[PBEsol] CdMnS2 [Cm, No. 8]: net magnetic moment = 0.00 μB per atom
[PET-OMat-S (machine-learned potential)] Sn2Si4C5Ge [Pm, No. 6]: bulk modulus = 140 GPa
[HSE06@PBE] Ga2AlN3 [I-4m2, No. 119]: calculated smallest direct gap = 3.767 eV [expt.: Ga2AlN3 (alloy, P63mc): band gap = 4.09 eV (film, photoluminescence peak)]
[LDA] cubic strontium titanium oxide [Pm-3m, No. 221], -2% uniaxial strain along [001]: energy relative to the unstrained cell = 5.232 meV/atom, uniaxial stress, positive in tension = -7.373 GPa
[PBE] L12 Pd3Fe [Pm-3m]: density of states within about 0.2 eV of the Fermi level = 0.851 states/eV per atom, mean Fermi velocity = 3.098 10⁵ m/s, spin polarisation near the Fermi level = -46.78 %, largest spin moment on one atom = 3.304 μB [expt.: ordered moment = 2.73 μB (Cu3Au type, for Fe, 300 K, neutron diffraction and magnetization)]
[r2SCAN] ordered Hg0.5Zn0.5S [P3m1, No. 156]: hole mass (harmonic mean over directions) = 0.304 m_e
[Stillinger-Weber (force field)] Hg3ZnS2Se2 [Cm] (remark: without LO-TO splitting): highest zone-center phonon frequency = 395 cm⁻¹
[PBE+U] CsK2Ni2O4 [Cmcm, No. 63]: lattice constant a = 6.259 Å, lattice constant b = 9.437 Å, lattice constant c = 10.73 Å
[PBEsol] CuSnO2, isolated sheet (remark: without LO-TO splitting): highest zone-center phonon frequency = 580 cm⁻¹
[PBE] K2AuInI6 [P4/mmm, No. 123], at 4 GPa: change in volume = -12.90 %
[LDA] AgSbO2 [P4mm, No. 99]: hole mass (harmonic mean over directions) = 0.624 m_e
[MACE-MPA-0 (machine-learned potential)] Bi2RuScO6 [R3]: shear modulus (Hill average) = 40.69 GPa, Young's modulus (Hill average) = 107.0 GPa, elastic constant C11 = 178.4 GPa, elastic constant C12 = 106.7 GPa, elastic constant C13 = 65.31 GPa, elastic constant C33 = 99.07 GPa